{"compound": "Zn16SnSi7O32", "space_group": "I-4", "method": "r2SCANh", "net magnetization [Bohr magnetons per atom]": 0.00}
{"compound": "monoclinic Ag₁₆Mg₇Ga₈SnF₅₆", "space_group": "C2/m", "method": "r2SCAN", "net magnetization [Bohr magnetons per atom]": 0.00}
{"compound": "Zr3C2H", "space_group": "P-3m1", "method": "r2SCAN", "remark": "the magnetic order is undecided", "net magnetization [Bohr magnetons per atom]": 0.10}
{"compound": "monoclinic Cu₂ZnGeTe₂S₂", "space_group": "C2", "method": "r2SCAN+rVV10", "net magnetization [Bohr magnetons per atom]": 0.00}
{"compound": "tetragonal Na₂ThCl₆", "space_group": "P4₂/mnm", "method": "HSE06", "net magnetization [Bohr magnetons per atom]": 0.00}
{"compound": "rhombohedral BeZn₈In₇P₈S₈", "space_group": "R3m", "method": "B3LYP", "net magnetization [Bohr magnetons per atom]": 0.00}
{"compound": "BiAuO3", "space_group": "Pnma", "method": "r2SCAN+rVV10", "net magnetization [Bohr magnetons per atom]": 0.00}
{"compound": "CeSi", "space_group": "Pnma", "observed": "saturation moment per atom = 0.875 μB (orthorhombic FeB-type, single crystal)", "method": "r2SCAN+rVV10", "remark": "the magnetic order is undecided", "net magnetization [Bohr magnetons per atom]": 0.00}
{"compound": "orthorhombic BaNi₂Cd", "space_group": "Pmma", "method": "r2SCAN", "remark": "the magnetic order is undecided", "net magnetization [Bohr magnetons per atom]": 0.09}
{"compound": "rhombohedral Ti₄C₃O", "space_group": "R3̄m", "method": "r2SCAN", "net magnetization [Bohr magnetons per atom]": 0.00}
{"compound": "Mn2Ru3Ga4", "space_group": "P-3m1", "method": "r2SCAN", "net magnetization [Bohr magnetons per atom]": 0.00}
{"compound": "rhombohedral SrNi₂(AsO₄)₂", "space_group": "R3̄", "method": "r2SCAN+U+rVV10", "net magnetization [Bohr magnetons per atom]": 0.00}
{"compound": "orthorhombic Al₁₆Ti₇NbO₄₀", "space_group": "Fmm2", "method": "r2SCAN", "remark": "the magnetic order is undecided", "net magnetization [Bohr magnetons per atom]": 0.02}
{"compound": "cubic CaCu₆O₈", "space_group": "Fm3̄m", "method": "r2SCAN", "remark": "the magnetic order is undecided", "net magnetization [Bohr magnetons per atom]": 0.13}
{"compound": "cubic Co₁₆Si₁₅As", "space_group": "Fm3̄m", "method": "r2SCAN", "net magnetization [Bohr magnetons per atom]": 0.45}
{"compound": "orthorhombic ZrAuAl", "space_group": "Pnma", "method": "r2SCAN", "net magnetization [Bohr magnetons per atom]": 0.18}
{"compound": "tetragonal PrTeCl", "space_group": "P4/nmm", "method": "r2SCAN+rVV10", "remark": "4f moments left out", "net magnetization [Bohr magnetons per atom]": 0.00}
{"compound": "Ag5SiO4", "space_group": "Pnnm", "method": "r2SCAN", "net magnetization [Bohr magnetons per atom]": 0.00}
{"compound": "tetragonal SnF₄", "space_group": "I4/mmm", "method": "r2SCAN", "net magnetization [Bohr magnetons per atom]": 0.00}
{"compound": "RbSbTe2", "space_group": "R-3m", "method": "r2SCAN+rVV10", "net magnetization [Bohr magnetons per atom]": 0.00}
{"compound": "monoclinic In₅As₃Se₃", "space_group": "Cm", "method": "r2SCAN+rVV10", "net magnetization [Bohr magnetons per atom]": 0.00}
{"compound": "orthorhombic Sr₂GeSe₄", "space_group": "Pnma", "method": "r2SCAN", "net magnetization [Bohr magnetons per atom]": 0.00}
{"compound": "orthorhombic Hg₂ZnS₃", "space_group": "Cmc2₁", "method": "r2SCAN", "net magnetization [Bohr magnetons per atom]": 0.00}
{"compound": "tetragonal RhBe₈Sn₃Si₄As₁₆", "space_group": "I4̄", "method": "r2SCAN", "net magnetization [Bohr magnetons per atom]": 0.00}